Formula & Symmetry & System & Method & Result & observed \\
\hline
RhNbTaTi & F-43m & - & DFT (PBEsol) & formation enthalpy -0.35 eV per atom & - \\
ε-indium(III) sulfide & - & -3% biaxial strain in the (11-20) plane & MACE-MPA-0 (machine-learned potential) & cell volume per atom 22.0 Å^3/atom & unstrained In2S3 (R-3c): volume = 21.83 Å³/atom (diffraction) \\